We ran hybrid DFT (HSE06) on the (010) facet of InAl4P3As2 (Cm, No. 8) (6.0 Å thick film) and found that its calculated electronic band gap is 1.14 eV. Experiment gives bulk SnSe2 (P-3m1) a band gap of 1.2 eV (300 K, optical absorption). We ran PBE0@PBE on a two-dimensional crystal of 1T-tin diselenide (P-3m1, No. 164) (2-layer slab) and found that its calculated electronic band gap is 1.93 eV. When a two-dimensional crystal of CdSnCl4 (C2/m, No. 12) (1L) is calculated with DFT (LDA), the calculated electronic band gap is 2.79 eV. We ran DFT (PBE) on HfZr2S3 (R32, No. 155) and found that its calculated electronic band gap is 0.00 eV. We ran DFT (PBEsol) on the (110) facet of LiNO2 (Imm2, No. 44) (13.9 Å thick film) and found that its calculated electronic band gap is 2.01 eV. Experiment gives bulk MgO (Fm-3m) a band gap of 7.6 eV. We ran PBE+D4 on the (11-20) facet of h-magnesium oxide (5.2 Å thick film) and found that its calculated electronic band gap is 2.86 eV. When Na2HF (P4/mmm, No. 123) is calculated with HSE06@PBE, the calculated electronic band gap is 4.76 eV. We ran WC on ordered Cd0.5Zn0.5O (P3m1, No. 156) and found that its calculated electronic band gap is 0.00 eV. When the (11-20) surface of GeSi5 (P3m1) (7.8 Å film, hydrogen-capped) is calculated with PW91, the calculated electronic band gap is 1.26 eV. When ordered WS0.5Se1.5 (C2/m, No. 12) is calculated with GLLB-SC, the calculated electronic band gap is 1.45 eV. We ran PBE+D3(BJ) on the (101) facet of Na2Zn (I4/mcm, No. 140) (9.0 Å thick film) and found that its calculated electronic band gap is 0.00 eV. When Pb6SSe5 (C2/m) is calculated with HSE06@PBE, the calculated electronic band gap is 0.80 eV. Experiment gives InN (P63mc) a band gap of 0.7 eV (approximate). We ran HSE06+D3(BJ) on wurtzite indium nitride and found that its calculated electronic band gap is 0.59 eV. When AlN (P63mc) is measured, the band gap is 6.1 eV (direct). We ran HSE06@PBE on wurtzite aluminum nitride and found that its calculated electronic band gap is 5.54 eV. Experiment gives BiInS3 (Pnma) a band gap of 1.3 eV (film, 500 nm, optical absorption). When the (010) facet of BiInS3 (P2_1/m, No. 11) (3.9 Å thick film) is calculated with optB88-vdW, the calculated electronic band gap is 2.09 eV. When a thin (11-20)-oriented layer of ScYN2 (approximately 8 Å thick, with Al on the outermost Sc sites) is calculated with DFT (PBE), the calculated electronic band gap is 1.46 eV.